| Compound | Space group | Functional | V/N [Å³ per atom] | experimental value |
|---|---|---|---|---|
| tetragonal magnesium tungstate | No. 88 | MS1 | 11 | MgWO4 (P2/c): volume = 11.00 Å³/atom (diffraction) |